DFT results

[MEAM (force field)] NiFe₅Mn (space group R3m) (remark: without LO-TO splitting): highest phonon wavenumber at q = 0 (without LO–TO splitting) = 258 cm-1
[PET-OMat-S (machine-learned potential)] Hf3IrAu2Al3 (space group P-62m) (remark: without LO-TO splitting): highest phonon wavenumber at q = 0 (without LO–TO splitting) = 352 cm-1
[PBEsol] Sc₃Y₃B₂N₈ (space group R3m) (remark: without LO-TO splitting): highest phonon wavenumber at q = 0 (without LO–TO splitting) = 706 cm-1
[MACE-MPA-0 (machine-learned potential)] MnCo2In (space group Fm-3m) (remark: without LO-TO splitting): highest phonon wavenumber at q = 0 (without LO–TO splitting) = 221 cm-1
[MACE-MPA-0 (machine-learned potential)] SrCr2NiF8 (space group Cmmm) (remark: without LO-TO splitting): highest phonon wavenumber at q = 0 (without LO–TO splitting) = 475 cm-1
[HSE06+D3(BJ)] C₂₄H₁₆S₂ (space group P2₁), under 1 GPa pressure (remark: doubtful: the cell isn't fully relaxed; without LO-TO splitting): highest phonon wavenumber at q = 0 (without LO–TO splitting) = 3230 cm-1
[rVV10] C₅H₁₀N₂O₆ (space group P2₁), under 6 GPa pressure (remark: doubtful: the cell isn't fully relaxed; without LO-TO splitting): highest phonon wavenumber at q = 0 (without LO–TO splitting) = 3540 cm-1
[SevenNet-0 (machine-learned potential)] In₂NiIr₂Hf₃Mg (space group Amm2) (remark: doubtful: it relaxed to a cell whose proportions differ from the given one's by over 8%; without LO-TO splitting): highest phonon wavenumber at q = 0 (without LO–TO splitting) = 288 cm-1
[PET-MAD-S 1.6 (machine-learned potential)] cesium hexachlorotantalate (CsTaCl₆) (space group R3̄) (remark: without LO-TO splitting): highest phonon wavenumber at q = 0 (without LO–TO splitting) = 375 cm-1
[MACE-MPA-0 (machine-learned potential)] Al₇CdSr₂ (space group P4̄m2) (remark: without LO-TO splitting): highest phonon wavenumber at q = 0 (without LO–TO splitting) = 325 cm-1
[PET-MAD-S 1.6 (machine-learned potential)] In₅P₂Sb₃ (space group Immm) (remark: without LO-TO splitting): highest phonon wavenumber at q = 0 (without LO–TO splitting) = 216 cm-1
[PET-OMat-S (machine-learned potential)] cubic scandium nitride (remark: without LO-TO splitting): highest phonon wavenumber at q = 0 (without LO–TO splitting) = 278 cm-1 [experiment: ScN (Fm-3m): highest zone-centre phonon 340.7 cm⁻¹ (film, spectroscopic ellipsometry)]
[MACE-MPA-0 (machine-learned potential)] SnFe₄Hf₃ (space group R3̄m) (remark: without LO-TO splitting): highest phonon wavenumber at q = 0 (without LO–TO splitting) = 224 cm-1
[r2SCAN] fluorite-type nickel disilicide, -1.5% (001) biaxial strain (remark: without LO-TO splitting): highest phonon wavenumber at q = 0 (without LO–TO splitting) = 351 cm-1
[r2SCAN+D3(BJ)] C₁₄H₁₄N₄O₆ (space group P1̄) (remark: without LO-TO splitting): highest phonon wavenumber at q = 0 (without LO–TO splitting) = 3455 cm-1
[SevenNet-l3i5 (machine-learned potential)] Co₄FeRe₅ (space group P4/mmm) (remark: without LO-TO splitting): highest phonon wavenumber at q = 0 (without LO–TO splitting) = 311 cm-1
[BLYP] CdRbCl₂Br (space group P4/mmm) (remark: without LO-TO splitting): highest phonon wavenumber at q = 0 (without LO–TO splitting) = 201 cm-1
[PET-OMat-S (machine-learned potential)] ReV₈ (space group I4/mmm) (remark: without LO-TO splitting): highest phonon wavenumber at q = 0 (without LO–TO splitting) = 285 cm-1
[PET-OMat-S (machine-learned potential)] CuSi₂ (space group Fm3̄m) (remark: without LO-TO splitting): highest phonon wavenumber at q = 0 (without LO–TO splitting) = 231 cm-1
[LDA] Sb₂S₂Se (space group Immm) (remark: without LO-TO splitting): highest phonon wavenumber at q = 0 (without LO–TO splitting) = 232 cm-1
[r2SCAN] potassium tellurate (K₂TeO₄) (space group I4/mmm) (remark: without LO-TO splitting): highest phonon wavenumber at q = 0 (without LO–TO splitting) = 738 cm-1
[SevenNet-l3i5 (machine-learned potential)] AlAu₂Ti (space group P4/mmm) (remark: doubtful: it relaxed to a cell whose proportions differ from the given one's by over 8%; without LO-TO splitting): highest phonon wavenumber at q = 0 (without LO–TO splitting) = 230 cm-1
[SevenNet-l3i5 (machine-learned potential)] PbSc₃O (space group Pm3̄m) (remark: without LO-TO splitting): highest phonon wavenumber at q = 0 (without LO–TO splitting) = 292 cm-1
[SevenNet-0 (machine-learned potential)] AgNa₂Cl (space group Cmcm) (remark: without LO-TO splitting): highest phonon wavenumber at q = 0 (without LO–TO splitting) = 175 cm-1
[PET-OMAD-S (machine-learned potential)] ZrSc₄N₅ (space group I4/m) (remark: without LO-TO splitting): highest phonon wavenumber at q = 0 (without LO–TO splitting) = 584 cm-1
[PET-OMat-S (machine-learned potential)] CuCo₂Mg₂O₅ (space group Amm2) (remark: without LO-TO splitting): highest phonon wavenumber at q = 0 (without LO–TO splitting) = 728 cm-1
[PET-OMat-S (machine-learned potential)] Co₇Ni₂ (space group Immm) (remark: without LO-TO splitting): highest phonon wavenumber at q = 0 (without LO–TO splitting) = 255 cm-1
[PBEsol] RbTe (space group Pbam), +2.4% uniaxial deformation along [100], cell otherwise fixed (remark: without LO-TO splitting): highest phonon wavenumber at q = 0 (without LO–TO splitting) = 158 cm-1
[PET-OMat-S (machine-learned potential)] V₃HfO₆ (space group R3̄) (remark: without LO-TO splitting): highest phonon wavenumber at q = 0 (without LO–TO splitting) = 735 cm-1
[EAM (force field)] Ti2Ag3 (space group Cmcm) (remark: without LO-TO splitting): highest phonon wavenumber at q = 0 (without LO–TO splitting) = 242 cm-1
[PBEsol] Y2Sc2BiS3 (space group Cmmm) (remark: without LO-TO splitting): highest phonon wavenumber at q = 0 (without LO–TO splitting) = 344 cm-1
[PET-MAD-S 1.6 (machine-learned potential)] RhIrBa₂Sb₂F₂ (space group P4̄m2) (remark: without LO-TO splitting): highest phonon wavenumber at q = 0 (without LO–TO splitting) = 253 cm-1